Calculated properties

CoMnS2 (space group P-4m2) | r2SCAN | computed E_gap 0.1 eV
AlPO4 (aluminium phosphate) (space group I-4) | HSE06 | computed E_gap 7.7 eV; vs lab value: AlPO4 (phase not stated): optical gap 8.1 eV
RbGa3S5 (space group I212121) | HSE06 | computed E_gap 3.1 eV
RbZn2(BO3)Br2 (space group R32) | r2SCAN | computed E_gap 4.3 eV; vs lab value: optical gap 5.79 eV (UV absorption edge)
Mn9Fe4Si3 (space group P-43m) | r2SCAN | computed E_gap 0.0 eV
Tl2LuF5 (space group Cmcm) | HSE06 | computed E_gap 4.5 eV
AgHg2GaSe4 (space group I-42m) | HSE06 | computed E_gap 0.6 eV
ordered PBr1.5Cl1.5 (space group P1) | r2SCAN+D4 | computed E_gap 3.4 eV